First-principles data

rigid-ion Morse (force field) predicts that tetragonal CaTiO3 (I4/mcm) has a volume per atom of 11 A^3/atom. As measured, CaTiO3 (I4/mcm) has a volume of 11.76 Å³/atom (298 K, diffraction).
HSE06 predicts that Cs2InBiI6 (No. 148) has a volume per atom of 50 A^3/atom.